Computed values

Compound	Space group	Case	Functional	Remark	Result	experiment
orthorhombic vanadium(IV) oxyfluoride (VOF₂)	Imm2	moments alternating up-down-up-down	B3LYP	-	largest on-site spin moment 1.064 Bohr magnetons; E − E(FM start) -0.259 meV per V atom	-
orthorhombic Nb₁₆CuPt	Cmmm	+0.8% (010) biaxial strain	HISS+SOC	-	calculated Eg 0.0 eV	-
monoclinic HfZrSe₂Te₂	C2/m	-	r2SCAN+D3(BJ)	-	K0 28 GPa	-
15R-ZnS	R3m	+4.5% biaxial strain in the (0001) plane, other dimensions held	TPSS	-	directional harmonic mean hole mass ⟨1/mh*⟩⁻¹ 0.407 mₑ	unstrained ZnS (phase not stated): hole mass 0.58 m_e
Mg2RuCu	P4/mmm	+3% biaxial strain in the (110) plane	r²SCAN	-	cell volume per atom 15 Å³ per atom	-
rhombohedral CrB₃	R-3m	-	GGA-PBEsol	-	electronic density of states near the Fermi level (within about 0.2 eV) 0.189 states/eV per atom	-
monoclinic C₂Br₃N	P2₁/c	at a pressure of 1.5 GPa	DD-PBE0	-	calculated Eg 5.8 eV	-
hexagonal Fe₃Sn	P6₃/mmc	-	HSE06	-	electronic density of states near the Fermi level (within about 0.2 eV) 0.285 states/eV per atom; spin polarization P close to the Fermi level -17.24 %; largest on-site spin moment 2.957 Bohr magnetons	ordered moment 2.27 μB (single crystal, for Fe, 2 K, SQUID saturation magnetisation per Fe)
orthorhombic dinickel nitride (Ni₂N)	Pbcn	-	HSE06	without LO-TO splitting	highest Γ-point phonon frequency 572 1/cm	-
trigonal Co₆NiTa₂Si₂	P3m1	-	HSE06	doubtful: it includes the strain energy of another functional's geometry	formation energy from the elements 0.1 eV per atom	-
orthorhombic BiPTe	Pnma	-	GGA-PBEsol	-	formation energy from the elements 0.1 eV per atom	-
orthorhombic MgBi₂O₆	Cmmm	-	SCAN	doubtful: it includes the strain energy of another functional's geometry	relative energy E_rel (reference: P42/mnm ordering) 54.75 meV per atom	-
tetragonal CaIr₂Pb₇	I4/mmm	fixed CaIr₂In₇ cell	r2SCAN+rVV10+SOC	-	electronic density of states near the Fermi level (within about 0.2 eV) 0.398 states/eV per atom	-
C12H4Cl4S4	P21/c	at 3 GPa	DD-RSH-CAM	-	calculated smallest valence-to-conduction band gap at the same k-point 4.189 eV	-
orthorhombic Mn₅Ga₆	Immm	-	MACE-MPA-0 (machine-learned potential)	-	GH 38.71 GPa; Young's modulus (Voigt–Reuss–Hill average) 101.0 GPa; isotropic Poisson ratio (VRH) 0.304; longitudinal sound velocity vl (polycrystalline) 4.348 km/s; isotropic aggregate VS 2.307 km/s; θD from elastic constants 315.6 K	-
hexagonal LiNbTe₂	P6₃/mmc	-	PET-MAD-S 1.6 (machine-learned potential)	-	lowest optical phonon frequency at Γ (imaginary shown as negative) 36.28 1/cm	-
orthorhombic silver(I) tricyanomethanide (AgC₄N₃)	Ima2	at a pressure of 4 GPa	HSE06+D3(BJ)	-	calculated smallest valence-to-conduction band gap at the same k-point 4.575 eV	-
tetragonal Mg₇MnO₈	P4/mmm	+1% strain along [110], no Poisson relaxation	rigid-ion Morse (force field)	-	strain-induced change in total energy 0.859 meV per atom; axial stress under uniaxial loading (tensile positive) 2.814 GPa	-
cubic La₆BiSe₈	Fm-3m	-	HSE06	-	cell volume per atom 30 Å³ per atom	-
AgCNS	C2/c	+3% uniaxial strain along [100]	r²SCAN	-	directional harmonic mean hole mass ⟨1/mh*⟩⁻¹ 1.323 mₑ; strain-induced change in total energy 0.261 meV per atom; axial stress under uniaxial loading (tensile positive) 0.207 GPa	-
hexagonal Hf₂N₂Se	P6₃/mmc	-	WC	-	calculated smallest valence-to-conduction band gap at the same k-point 1.754 eV	-
rhombohedral Pt₃PdS₈	R-3m	-	HSE06+D3(BJ)	-	calculated Eg 0.9 eV	-
Cl	Cmce	+1.5% uniaxial strain along [100]	GW (G0W0@HSE06)	doubtful: the step to a band edge, which was taken from another method's bands, may not hold here	calculated smallest valence-to-conduction band gap at the same k-point 7.017 eV	-
rhombohedral W₂MoCo	R-3m	-	GGA-PBEsol	-	lowest optical phonon frequency at Γ (imaginary shown as negative) -36.33 1/cm	-
tetragonal CsNaPo	P4/nmm	-	GGA-PBEsol	-	isotropic aggregate VS 1.205 km/s; θD from elastic constants 115.5 K	-
TaNb2Mo8	C2/m	-	GGA-PBEsol	-	K0 256 GPa	-
tetragonal Ga₂Mg₅Bi	I4/mmm	-0.8% (001) biaxial strain	r²SCAN	-	out-of-plane strain normal to (001) 0.651 %	-
hexagonal Ti₃Ru₂Ga₃	P-62m	-	optB88-vdW	doubtful: it includes the strain energy of another functional's geometry	formation energy from the elements -0.5 eV per atom	-
rhombohedral Nb₃Mo₃GaGe	R3	fixed Nb₃Mo₃SnGe cell	PET-OMAD-S (machine-learned potential)	-	GH 76.51 GPa; Young's modulus (Voigt–Reuss–Hill average) 197.9 GPa; single-crystal elastic constant C11 258.8 GPa; single-crystal elastic constant C12 107.1 GPa; single-crystal elastic constant C13 113.6 GPa; single-crystal elastic constant C33 249.9 GPa	-
monoclinic CuAuBi₂Te₆	Cm	uniaxially strained by +1.6% along [001]	GGA-PBEsol	-	strain-induced change in total energy 1.040 meV per atom; axial stress under uniaxial loading (tensile positive) 0.647 GPa	-
tetragonal CaMnSb₂	P4/nmm	+3% (001) biaxial strain	AM05	-	net spin moment 0.0 Bohr magnetons per atom	-
tetragonal LaCoPdSb₂	P4/nmm	-	HSE06	-	calculated Eg 0.0 eV	-